Computed values

Crystal, Space group, Case, Theory, Remark, Result, observed
GdPt3Ge, "P4mm, No. 99", in the ScPt3Ge lattice, DFT (r2SCAN), -, transverse speed of sound in a polycrystal 2.110 km/s; elastic Debye temperature 267.3 K, -
IrAgS4, "P2/m, No. 10", -, PET-MAD-S 1.6 (machine-learned potential), -, shear modulus (Hill average) 40.98 GPa; Young's modulus (Hill average) 99.99 GPa; Poisson's ratio (Hill average) 0.220; longitudinal speed of sound in a polycrystal 4.288 km/s; transverse speed of sound in a polycrystal 2.569 km/s; elastic Debye temperature 316.6 K, -
La3Ni2Ge2, "Immm, No. 71", -, DFT-PBEsol, -, bulk modulus 72 GPa, -
In2Ga5P6Sb, "R3m, No. 160", under biaxial strain of +0.75% in the (0001) plane, GW (G₀W₀@r²SCAN), -, computed smallest direct gap 0.905 eV, -
LuS2, "C2/m, No. 12", -, hybrid DFT (HSE06), -, bulk modulus 79 GPa, -
Sn2HfCl8, C2/m, -, hybrid DFT (HSE06), -, computed band gap 3.8 eV, -
Y3Pd2In3, "P-62m, No. 189", -, PET-MAD-S 1.6 (machine-learned potential), -, volume 23 Å³ per atom, -
Ni2Ge, "P4/nmm, No. 129", under biaxial strain of +2% in the (001) plane, DFT-PBEsol, -, "density of states within about 0.2 eV of the Fermi level 0.301 states/eV per atom; energy relative to the unstrained cell 7.872 meV/atom; mean in-plane stress, positive in tension 5.104 GPa", -
rock-salt HgS, "Fm-3m, No. 225", -, DFT (LDA), -, longitudinal speed of sound in a polycrystal 3.514 km/s; transverse speed of sound in a polycrystal 1.493 km/s; elastic Debye temperature 185.9 K, "HgS (cinnabar, P3121): longitudinal speed of sound 2.4 km/s, transverse speed of sound 1.27 km/s; HgS (phase not stated): Debye temperature 152 K (calorimetric, extrapolated to 0 K)"
HgSe, "R3m, No. 160", in the CdSe lattice, PET-MAD-S 1.6 (machine-learned potential), -, shear modulus (Hill average) 11.23 GPa; Young's modulus (Hill average) 31.52 GPa; elastic constant C11 71.46 GPa; elastic constant C12 48.91 GPa; elastic constant C13 41.74 GPa; elastic constant C33 79.15 GPa, unstrained HgSe (F-43m): shear modulus 14.8 GPa (isotropic average of measured elastic constants)
TaMoCo5Cu, "P4/mmm, No. 123", -, r²SCAN+rVV10, -, volume 12 Å³ per atom, -
SrPbMgH6, "P3m1, No. 156", in the BaSrMgH6 lattice, DFT-PBEsol, -, shear modulus (Hill average) 20.03 GPa; Young's modulus (Hill average) 47.69 GPa; elastic constant C11 60.08 GPa; elastic constant C12 8.46 GPa; elastic constant C13 11.10 GPa, -
Ba2AgAuIn, "Pmmm, No. 47", -, SCAN+rVV10, -, density of states within about 0.4 eV of the Fermi level 0.592 states/eV per atom, -
Nb2W3, "R-3m, No. 166", -, PET-OMAD-S (machine-learned potential), without LO-TO splitting, top optical phonon 238 cm⁻¹, -
TaNb3C4, P21/m, at 3 GPa, DFT-PBEsol, -, density of states within about 0.4 eV of the Fermi level 0.347 states/eV per atom, -
Mn4Pd8MgInBi2, "C2/m, No. 12", -, HISS, -, computed band gap 0.0 eV, -